DFT results

| Compound | Space group | System | Method | Remark | Result | measured |
|---|---|---|---|---|---|---|
| wurtzite CdTe | P63mc | +2% biaxial strain in the (0001) plane | DFT-PBE | without LO-TO splitting | highest zone-center phonon 134 cm-1 | unstrained CdTe (F-43m): highest zone-centre phonon = 141 cm⁻¹ (Raman scattering) |
| hexagonal GaTe | - | - | DFT (LDA) | - | volume 29 Å³/atom | GaTe (C2/m): volume = 29.94 Å³/atom (diffraction) |
| GaBNP | P3m1 | at 15 GPa | WC | - | lowest optical phonon at the zone centre (negative if imaginary) 144.4 cm⁻¹ | - |
| CdI2-type MgBr2 | - | - | PBE+D4 | - | shear modulus (Hill average) 11.02 GPa; Young's modulus (Hill average) 27.80 GPa; elastic constant C11 60.36 GPa; elastic constant C12 16.55 GPa; elastic constant C13 6.33 GPa | - |
| ZrTaGe2Si2 | C2 | - | vdW-DF-cx | - | volume 16 Å³/atom | - |
| Cd4Mg3ZnTe8 | I-4m2 | at 1 GPa | mBJ | - | electron effective mass 0.19 m_e | - |
| CaO | - | biaxially strained by +1% in the (001) plane | PBEsol+D4 | - | calculated smallest direct gap 3.904 eV | unstrained CaO (NaCl type, Fm-3m): smallest direct gap = 6.88 eV (single crystal, 2 K, direct gap at X point) |
| InAl2As3 | P3m1 | - | SevenNet-l3i5 (machine-learned potential) | - | bulk modulus 59 GPa | - |
| HfNbSi2O8 | P2 | - | DFT (r2SCAN) | - | formation energy -2.9 eV/atom | - |
| Li6CdIn5 | P3m1 | biaxially strained by -2.4% in the (0001) plane | MACE-MPA-0 (machine-learned potential) | - | energy relative to the unstrained cell 6.698 meV/atom; mean in-plane stress, positive in tension -2.384 GPa | - |
| NbMoN2 | P-3m1 | - | DFT-PBE | - | formation energy -0.7 eV/atom | - |
| BaHg | Pm-3m | biaxially strained by +2% in the (001) plane | PBE+D4 | without LO-TO splitting | highest zone-center phonon 70 cm-1 | - |